Simulation summary

Cs2Ni2O3 (P2_1/c, no. 14); PBE+U; formation energy from the elements: -1.05 eV/atom
SnCuPF (P4/mmm, no. 123); CHGNet 0.3.0 (machine-learned potential); elastic stiffness c44: 0.66 GPa; ν_VRH: 0.404; longitudinal wave speed cL in a polycrystal: 4.116 km/s; polycrystalline shear wave velocity: 1.649 km/s; θD from elastic constants: 211.6 K
hexagonal gallium monophosphide, -1.5% biaxial strain parallel to (0001); GGA-PBE; V/N: 20.4 Å^3/atom; vs experimental value: unstrained GaP (F-43m): volume 20.24 Å³/atom (diffraction)
VTiCN (R3m, no. 160), +1.2% strain applied along the [0001] axis; r²SCAN; DOS within ~0.2 eV of EF: 0.414 states/eV per atom; average Fermi velocity: 4.282 10⁵ m/s; strain-induced change in total energy: 1.927 meV atom⁻¹; σ (uniaxial, tension positive): 6.005 GPa
MgZn3O4 (Amm2), +2% uniaxial strain along [100], other dimensions held; PET-OMAD-S (machine-learned potential); strain-induced change in total energy: 3.414 meV atom⁻¹; σ (uniaxial, tension positive): 4.386 GPa
wurtzite indium monoantimonide (P6_3mc, no. 186); SCAN; V/N: 34.7 Å^3/atom; vs experimental value: InSb (F-43m): volume 33.85 Å³/atom (diffraction)
CoZn5O6 (P3m1); GGA-PBE (remark: doubtful); DOS within ~0.4 eV of EF: 0.107 states/eV per atom; spin polarisation of the electronic states near the Fermi level: -79.00 %
Co3CdN (Pm-3m, no. 221), (111)-layered antiferromagnetic order; GGA-PBEsol; magnetic moment per atom: 0.00 μ_B/atom
zirconium(IV) silicate (F-43m, no. 216); PBE0; calculated lowest direct bandgap: 7.160 eV
In3GaSe4 (P3m1); SevenNet-l3i5+D3(BJ) (machine-learned potential); elastic stiffness c44: 6.48 GPa; ν_VRH: 0.321
TiMoCSi (R3m, no. 160); r²SCAN; unit-cell parameter a: 3.074 Å; c: 19.15 Å; density: 5.848 g cm⁻³; mean distance to the closest neighbouring atom: 2.245 Å
AgBiO2 (P4mm); SevenNet-l3i5 (machine-learned potential); formation energy from the elements: -0.59 eV/atom
Ga4Al3P7 (R3m, no. 160), R3m ordering, 29% unlike pairs; PET-OMAD-S (machine-learned potential); V/N: 20.3 Å^3/atom
RuCo3Si8 (C2/m, no. 12); GGA-PBE; DOS within ~0.4 eV of EF: 0.407 states/eV per atom
SrCaPI (Pmm2, no. 25); PBE+D3(BJ) (remark: doubtful); average high-frequency dielectric constant: 4.715; direction-averaged n(0): 2.171
NbReSi (P-62m); r²SCAN; calculated band-gap energy: 0.00 eV; vs experimental value: NbReSi (phase not stated): band gap 0 eV (a metal, no gap)
ScSbTe3 (Cm, no. 8), external pressure of 1 GPa; PET-OMat-S+D3(BJ) (machine-learned potential); V/N: 27.8 Å^3/atom
HfSnO4 (P2_1/c, no. 14), +3% strain applied along the [001] axis; HSE06@PBE; calculated band-gap energy: 4.27 eV
La2YAlO6 (P3m1); GGA-PBE; formation energy from the elements: -3.08 eV/atom
NbWTaSi6 (Fmm2, no. 42); rev-vdW-DF2; V/N: 14.4 Å^3/atom
PbSi3C4 (P3m1, no. 156); GGA-PBE (remark: without LO-TO splitting); highest optical phonon frequency at Γ: 886 cm^-1
TiNiCuAl (P4mm); GGA-PBE (remark: doubtful); DOS within ~0.2 eV of EF: 0.784 states/eV per atom; average Fermi velocity: 3.681 10⁵ m/s
calcium difluoride (P4_2/mnm, no. 136), +3.6% biaxial (001) strain at constant perpendicular cell length; PW91; strain-induced change in total energy: 18.38 meV atom⁻¹; avg. in-plane stress (+ = tension): 4.627 GPa
zirconium disulphide (Fm-3m, no. 225); RPBE (remark: doubtful); DOS within ~0.2 eV of EF: 0.097 states/eV per atom
Sr2NbAuO6 (Fm-3m, no. 225); HSEsol; calculated band-gap energy: 0.00 eV
LaSi6 (P4/nbm); MACE-MPA-0 (machine-learned potential); K0: 98 GPa
TaOS (Pmn2_1, no. 31); GGA-PBE; formation energy from the elements: -1.66 eV/atom
PbCdSSe (R3m, no. 160), -1.5% biaxial strain parallel to (0001); r2SCAN+rVV10; hole conductivity effective mass (directional harmonic mean): 0.491 m_0; strain-induced change in total energy: 4.105 meV atom⁻¹; avg. in-plane stress (+ = tension): -1.698 GPa
CaSnMoO6 (P312, no. 149); MACE-MPA-0 (machine-learned potential); minimum optical phonon frequency ω_min at the Γ point (imaginary modes negative): 54.79 cm^-1
In3Ga2AlP6 (C222); GGA-PBE (remark: doubtful: it includes the strain energy of another functional's geometry); formation energy from the elements: -0.35 eV/atom
ZrCrN2 (P-6m2); GGA-PBEsol (remark: not the ground state); DOS within ~0.2 eV of EF: 0.517 states/eV per atom; average Fermi velocity: 3.736 10⁵ m/s; spin polarisation of the electronic states near the Fermi level: 26.01 %; maximum atom-resolved spin moment: 2.629 μ_B
Cs4P3Cl3 (Cm, no. 8); GGA-PBEsol (remark: doubtful); hole conductivity effective mass (directional harmonic mean): 6.233 m_0